SnGeO2 in I4mm; vdW-DF-C09; volume per atom: 15.9 A^3/atom
MoTe2, freestanding sheet; HSE06@PBE; electron affinity χ: 3.30 eV
cubic double perovskite Ba2YTaO6; LDA; theoretical energy gap: 3.36 eV [expt.: band gap = 4.6 eV (powder, diffuse reflectance)]
SiGe in No. 8; HSE06@PBE; theoretical direct gap Eg,dir: 1.583 eV
Ni; r2SCAN; net magnetic moment μ: 0.71 μB/atom [expt.: saturation moment per atom = 0.616 μB (near 0 K)]
Bi2Se in No. 164; SevenNet-l3i5 (machine-learned potential); volume per atom: 32.4 A^3/atom
MoOSe in No. 198; PBEsol (remark: without LO-TO splitting); top zone-centre optical mode: 463 1/cm
NiCuAl2 in No. 99; LDA; density of states N(E) averaged over approximately EF ± 0.2 eV: 0.309 states/eV per atom; ⟨vF⟩: 6.837 10⁵ m/s